With optB86b-vdW, we obtain for La2Ag4AlCdIn2 [P4mm] a calculated VBM–CBM gap of 0.00 eV.

Calculations on Ta2WAlC2 [P3m1] with WC yield a D(E) averaged from about 0.4 eV below to about 0.4 eV above EF of 0.407 states/eV per atom.

With r2SCAN meta-GGA, we obtain for the (001) surface of Zr2MoGe6 [C222] (6.9 Å thick film) an average nearest-neighbor distance ⟨dNN⟩ of 2.691 Å, an extent of the slab's atomic coordinates along the surface normal of 4.588 Å and a minimum distance between any two atoms of 2.662 Å.

Calculations on an ultrathin sheet of HfZr2S3Se3 with DFT (PBEsol) yield an IP of 5.78 eV.

With DFT (PBEsol), we obtain for FePt2Au [R-3m] a lowest zone-center optical phonon frequency (negative if imaginary) of 42.85 cm⁻¹.

Calculations on the (100) surface of Mg2ZnS2Se [Cmc21] (11.9 Å film) with TM yield an IP of 5.99 eV.

Calculations on Pd4Te [Fdd2] with vdW-DF-cx (remark: doubtful: it includes the strain energy of another functional's geometry) yield a ΔEf of -0.14 eV per atom.

In experiments on Co3Si (P63/mmc), a = 4.98, c = 4.07 Å (powder). Calculations on Co3Si [P63/mmc] with DFT (PBEsol) yield a lattice constant a of 4.890 Å and a c-axis lattice parameter of 3.903 Å.

Calculations on Fe4PdNi5 [Pmmm] with r²SCAN+rVV10 yield a D(E) averaged from about 0.4 eV below to about 0.4 eV above EF of 0.662 states/eV per atom, a spin polarization near the Fermi level of -57.60 % and a highest spin magnetic moment among all atomic sites of 3.104 μB.

With r2SCAN meta-GGA, we obtain for the point defect Mo_Ta in barium magnesium tantalum oxide [P-3m1] (1/6 substitution) a net μ_spin per cell of 1 μB.

With HSE06 hybrid DFT, we obtain for Ga2PSb [C2/m] (remark: doubtful: it includes the strain energy of another functional's geometry) a ΔEf of 0.01 eV per atom.

With HISS, we obtain for an ultrathin sheet of HfTaS2Se2 [C2/m] (4-layer slab) (remark: doubtful) an E_vac − EF of 5.09 eV.

Calculations on ordered MoP1.5As0.5 [Cm] with PET-OMAD-S (machine-learned potential) yield an average volume per atom of 14.9 Å3/atom.

With DFT-LDA, we obtain for the (11-20) surface of YAuSi [P-6m2] (10.7 Å thick film) a D(E) averaged from about 0.2 eV below to about 0.2 eV above EF of 0.503 states/eV per atom.

With r²SCAN+D4, we obtain for O substituting for Cl in K4HClBr2 [P2/m] (1 in 4) a ΔE_sub of 2.98 eV.

With r²SCAN+SOC, we obtain for the point defect Mg_Zn (10-fold site) in ZrCu2Zn10 [P-1] (1/20 substitution) (remark: doubtful: it includes the strain energy of another functional's geometry) a ΔE_sub of 0.53 eV.